Calculated properties

According to Stillinger-Weber (force field), ordered Hg0.8Zn0.2Se in #119 has an incompressibility of 54 GPa.
According to r2SCAN meta-GGA, ordered ZnS0.75Se0.25 in #6 (under uniaxial strain of +1.5% in the [001] direction) has a cell volume per atom of 20.5 Å³/atom.
According to r2SCAN meta-GGA, ordered W0.5Mo0.5N in #164 has an electronic density of states near the Fermi level (within about 0.2 eV) of 0.435 states/eV per atom and a mean magnitude of the group velocity on the Fermi surface of 7.474 10⁵ m/s.
At the DFT (PBE) level, a nanosheet of VS2 (vanadium disulfide) shows a lowest optical phonon frequency at Γ (imaginary shown as negative) of 197.7 1/cm.
According to GW (G0W0@PBE), w-boron nitride in #186 (uniaxially strained by +3% along [0001], zero transverse strain) has a calculated lowest direct band-gap energy E_dir of 9.458 eV. Experiment gives BN (hexagonal (layered), P63/mmc) a smallest direct gap of 6.42 eV (film, 300 K, photocurrent excitation spectroscopy).
According to WC, a nanosheet of NbTe2 (niobium ditelluride) has a work function φ of 5.15 eV.
At the DFT (PBEsol) level, W2Pt in Fm-3m (remark: without LO-TO splitting) shows an ω_max(Γ) of 136 1/cm.
At the DFT (PBE) level, PbSi2Ge3 in #20 shows a cell volume per atom of 25.1 Å³/atom.
At the PBE+U level, RhGdB2 in #62 shows a highest spin magnetic moment among all atomic sites of 6.890 μ_B.
According to r2SCAN meta-GGA, Mo2TiWTe8 in #25 (under uniaxial strain of -1.5% in the [100] direction) has an electronic density of states near the Fermi level (within about 0.4 eV) of 0.398 states/eV per atom.
At the DFT-LDA level, a nanosheet of TiSSe (with the lattice vectors of SnSSe) (remark: doubtful) shows an EA of 5.75 eV.
According to DFT (PBEsol), calcite-type magnesium carbonate has a calculated lowest direct band-gap energy E_dir of 5.645 eV.
At the PET-OMat-S (machine-learned potential) level, Ru4WTaTi2 in #123 (remark: without LO-TO splitting) shows an ω_max(Γ) of 262 1/cm.
At the SevenNet-l3i5 (machine-learned potential) level, PbZnAgMg in #216 (remark: without LO-TO splitting) shows an ω_max(Γ) of 132 1/cm.
According to Stillinger-Weber (force field), Hg3S2Te in #156 (remark: without LO-TO splitting) has an ω_max(Γ) of 338 1/cm.
At the DFT (PBEsol) level, ZrSiO4 (zirconium silicate) in #141 ((001) biaxial strain, ε = +1.5%) (remark: doubtful) shows a conduction-band effective mass of 3.07 m₀.